Calculated properties

O3SrZn2 (Pmn2_1); HSE06; theoretical energy gap: 3.2 eV
GeRu (P2_13); HSE06+D3; theoretical energy gap: 0.6 eV; vs experiment: band gap 0.15 eV (B20 cubic, ceramic, electrical resistivity)
Mg4Se5Zn (R3m); DD-r2SCANH with spin-orbit coupling; theoretical energy gap: 3.7 eV
Mg2SnS4 (Pnma); r2SCAN+rVV10; theoretical energy gap: 2.6 eV; vs experiment: band gap 2.05 eV (orthorhombic, approximate)
XA-type CoFe2Si; r2SCAN; theoretical energy gap: 0.0 eV
CaHgO2 (R-3m); G0W0 with spin-orbit coupling; theoretical energy gap: 4.3 eV
GeS3Si (P2_1/c); r2SCAN; theoretical energy gap: 2.6 eV
AlB6Ti2 (P6/mmm); r2SCAN; theoretical energy gap: 0.0 eV
Al5La2O24Sr6Ta3 (R-3m); HSE06; theoretical energy gap: 5.1 eV
AgNbO3 (R3c); HSE06; theoretical energy gap: 3.7 eV; vs experiment: AgNbO3 (phase not stated): band gap 2.86 eV
Br8Hg3Rb2 (Cm); HSE06; theoretical energy gap: 3.2 eV
BaCdO2 (Pnma); r2SCAN; theoretical energy gap: 1.5 eV
Cu2GeTeS2 (Imm2); DD-r2SCANH with spin-orbit coupling; theoretical energy gap: 0.9 eV
Mg5Se4Te (I-4m2), start: r²SCAN; GW (G₀W₀@r2SCAN); theoretical energy gap: 3.7 eV
shandite-type Pd3S2Tl2; HSE06 with spin-orbit coupling; theoretical energy gap: 0.0 eV
K3InP2 (Ibam); HSE06; theoretical energy gap: 1.5 eV
clinopyroxene CaGe2O6Zn (C2/c); QSGW; theoretical energy gap: 6.8 eV
B2S4Sn (Cccm); HSE06; theoretical energy gap: 2.4 eV
N6WZr3 (Ibca); G0W0 with spin-orbit coupling; theoretical energy gap: 1.4 eV
CdMg2S5Zn2 (Cmc2_1); HSE06; theoretical energy gap: 3.5 eV
Mo3O12Y2 (Pba2); HSE06; theoretical energy gap: 5.0 eV; vs experiment: Mo3O12Y2 (phase not stated): optical gap 4.1 eV (undoped, sol-gel sample, absorbs water, optical absorption)
CCo2Ge2Y2 (C2/m); r2SCAN; theoretical energy gap: 0.0 eV
monoclinic Ga2O3; PBE0; theoretical energy gap: 4.9 eV; vs experiment: band gap 4.9 eV (bulk)
AsO64Sc31 (Cm); HSE06; theoretical energy gap: 4.2 eV